First-principles data

## ZrTaTi6Si8 [Pmm2]
GGA-PBEsol results
DOS near EF (about ±0.4 eV): 0.590 states/eV per atom

## epsilon-gallium selenide
MACE-MPA-0+D3(BJ) (machine-learned potential) results
enthalpy of formation: -0.60 eV/atom
experiment: formation enthalpy -159 kJ/mol, or -0.824 eV/atom (298 K)

## AlAs5Ga5N [No. 6]
GGA-PBE results
volume per atom: 21.2 Å3/atom

## ordered WS1.25Se0.75 [No. 156], (0001) biaxial strain, ε = -1%
PBE+D3(BJ) results
average electron effective mass: 0.51 mₑ

## Cl3GeI3InTl [No. 160], (0001) biaxial strain, ε = -2%
rev-vdW-DF2 results
volume per atom: 31.4 Å3/atom

## NiPd2PtSi4 [No. 99], (001) biaxial strain, ε∥ = -3.6%, ε⊥ = 0
PW91 results
remark: doubtful: the k-mesh, or the interpolation on it, may be too coarse
DOS near EF (about ±0.2 eV): 0.255 states/eV per atom

## Hf2CO [R-3m]
GGA-PBE results
enthalpy of formation: -1.76 eV/atom

## Ge3Si2Sn [No. 119], (001) biaxial strain, ε = -3%
GGA-PBE results
volume per atom: 23.4 Å3/atom

## PtSe4Ti [No. 10], at 4 gigapascals
DFT-LDA results
remark: doubtful
DOS near EF (about ±0.2 eV): 0.307 states/eV per atom

## MnP-type CrP [Pnma], +1.5% biaxial strain in the (001) plane
DFT-LDA results
DOS near EF (about ±0.2 eV): 0.797 states/eV per atom
strain energy: 6.588 meV atom⁻¹
mean in-plane normal stress in the tension-positive convention: 5.981 GPa

## L10 PdZn [No. 123]
GGA-PBEsol results
volume per atom: 13.7 Å3/atom
experiment: volume 14.06 Å³/atom (diffraction)

## ClINiO8 [No. 146]
rVV10 results
enthalpy of formation: -0.16 eV/atom